Q: What does HSE06+D3 give for I4MgV (space group P2/m, no. 10)?
A: The V/N is 34.2 Å³/atom.

Task: estimate the rev-vdW-DF2 result for Cl2N3SSeV (space group P-1, no. 2).
Answer: V/N 18.8 Å³/atom

Task: estimate the PET-OMat-S (machine-learned potential) result for Co3Ni2Pd (space group P4/mmm, no. 123).
Answer: V/N 11.7 Å³/atom

Task: estimate the PET-OMAD-S (machine-learned potential) result for Cu2SiSe2S (space group Cmc21).
Answer: V/N 19.0 Å³/atom

Q: What does r2SCAN give for AgAlRuTi (space group I-4m2, no. 119)?
A: The V/N is 15.1 Å³/atom.

Q: What does PBEsol give for BiF6Fr2 (space group P-3m1, no. 164)?
A: The V/N is 21.3 Å³/atom.

Q: What does HSE06 give for Cu2HgSe2SiTe2 (space group Fmm2, no. 42)?
A: The V/N is 25.5 Å³/atom.

Q: What does HSE06 give for B2 NiAl (space group Pm-3m)?
A: The V/N is 11.7 Å³/atom.
In experiments on NiAl (Pm-3m), the volume is 11.96 Å³/atom (diffraction).